Computed values

Experiment gives AgAlO2 (P63/mmc) a = 2.896, c = 12.219 Å (diffraction). r2SCAN meta-GGA predicts that 2H delafossite silver aluminate has an a of 2.879 angstrom, a c-axis lattice parameter of 12.25 angstrom, a mass density of 6.298 g cm⁻³, a mean distance to the closest neighbouring atom of 1.965 angstrom, a shortest O–neighbor distance in the first coordination shell of 1.916 angstrom and a d_max from O to its first coordination shell of 2.110 angstrom.

HSE06 hybrid DFT predicts that the Ta-Ni-Ga compound TaNiGa (F4̄3m, No. 216) (biaxial ε_∥ = -2%, (001) plane) has a mass density of 11.39 g cm⁻³, a mean distance to the closest neighbouring atom of 2.448 angstrom, a shortest Ga–neighbor distance in the first coordination shell of 2.448 angstrom, a d_max from Ga to its first coordination shell of 2.448 angstrom and an ε_⊥ (normal to the (001) plane) of 1.688 %.